DFT results

Calculations on La4Cu3Zn (P4/mmm) (at 8 GPa) with DFT-HSE06 yield a lowest zone-center optical phonon frequency (negative if imaginary) of 44.03 1/cm.
Measurements on NiSi (Pnma) find a highest zone-centre phonon of 398 cm⁻¹ (film, Raman scattering at room temperature). With GFN1-xTB (tight binding), we obtain for MnP-type nickel monosilicide (Pnma) (remark: doubtful: it relaxed to a cell whose proportions differ from the given one's by over 8%; without LO-TO splitting) a highest Γ-point phonon frequency of 291 1/cm.
With HSE06+BSE, we obtain for RbSrCO3F (P-6m2) (+2% biaxial strain in the (10-10) plane) a binding energy of the lowest Q = 0 exciton of 1.956 eV and a 589 nm refractive index with excitonic contributions included of 1.606.
With optB88-vdW, we obtain for Al2 Cu1 Pd1 Zr2 (C2/m) (remark: doubtful: a missing or small moment may come from starting with too little spin, or none) a net magnetic moment μ of 0.0 Bohr magnetons per atom.
With PET-MAD-S 1.6 (machine-learned potential), we obtain for As4 Ga5 N1 (I-4m2) a formation energy of -0.3 eV per atom.
Calculations on Al1 F6 La1 (Fm-3m) with AM05 yield a lowest zone-center optical phonon frequency (negative if imaginary) of -39.52 1/cm.
Calculations on B1 In2 P3 (I-4m2) with GW (G0W0@PBE) yield a calculated smallest direct gap of 0.873 eV.
With DFT-PBEsol, we obtain for Li2CdSnBr6 (R3) (+1.5% biaxial strain in the (10-10) plane) a lowest zone-center optical phonon frequency (negative if imaginary) of 49.51 1/cm.
Calculations on ordered Mg0.2Zn0.8S (I-4m2) with DFT-PBEsol yield a birefringence Δn (ne − no) of -0.027.
In experiments on Ti3Sb (Pm-3n), the volume is 17.76 Å³/atom (diffraction). Calculations on A15 Ti3Sb with DFT-PBEsol yield a volume per atom of 17 Å^3/atom.
Calculations on Ag1 Cu3 Ir1 (Cm) with DFT-HSE06 yield a formation energy of 0.1 eV per atom.
With optB88-vdW, we obtain for F6 Pb1 Pt1 (R-3) a conduction-band effective mass of 1.32 m0.
Calculations on Ga1 In1 O6 Sc2 (P-3m1) (under an applied pressure of 3 GPa) with DD-r2SCANH yield a calculated smallest direct gap of 4.869 eV.
With DFT-PBEsol, we obtain for C1 Zn2 (P63/mmc) a density of states within about 0.2 eV of the Fermi energy of 0.352 states/eV per atom, a c11 of 172.7 GPa, a c12 of 24.98 GPa, a c13 of 63.66 GPa, a c33 of 122.6 GPa and a c44 of -11.73 GPa.
With rVV10, we obtain for SnSe (tin selenide) (P63mc) (remark: without LO-TO splitting) a highest Γ-point phonon frequency of 194 1/cm.
Calculations on CaZrF6 (calcium hexafluorozirconate) (R-3) with DFT-PBEsol yield a lowest zone-center optical phonon frequency (negative if imaginary) of 31.38 1/cm, a mean electronic dielectric constant ε∞ of 1.989, an orientationally averaged refractive index in the long-wavelength limit of 1.410 and a birefringence Δn (ne − no) of 0.000.